First-principles data

Calculations on hexagonal Ti2Re3Al in P63/mmc with r²SCAN yield a formation energy of -0.37 eV per atom.
Calculations on orthorhombic Ba2Sc12Pd10CuSb12S2 in Pmm2 with r²SCAN yield a formation energy of -1.21 eV per atom.
With HSE, we obtain for orthorhombic Cu2SiO3 in P212121 a formation energy of -1.67 eV per atom.
Calculations on WO3 in P63cm with r2SCAN+U yield a formation energy of -2.19 eV per atom. Experimentally, WO3 (yellow, P21/c) has a formation enthalpy of -840 kJ/mol (298 K).
Calculations on cubic BaPtSb in P213 with r²SCAN yield a formation energy of -1.06 eV per atom.
With r²SCAN, we obtain for tetragonal Ba3Y2O5Cl2 in I4/mmm a formation energy of -3.32 eV per atom.
Calculations on orthorhombic La2GaOBrF in Cmcm with r2SCAN+rVV10 yield a formation energy of -2.79 eV per atom.
With r2SCAN+rVV10, we obtain for CsCuUTeS2 in Cmcm a formation energy of -1.30 eV per atom.
With r²SCAN, we obtain for monoclinic Y8ThC2N4F6 in C2/m a formation energy of -2.56 eV per atom.
Calculations on rock-salt ThC in Fm-3m with r²SCAN yield a formation energy of -0.41 eV per atom. Experimentally, it has a formation enthalpy of -123.8 kJ/mol, or -0.6418 eV/atom (298 K, standard enthalpy of formation).
With r2SCAN+rVV10, we obtain for hexagonal cadmium hydroxide fluoride in P63mc a formation energy of -1.67 eV per atom.
Calculations on K16Mo7O29 in Pm with r²SCAN yield a formation energy of -2.19 eV per atom.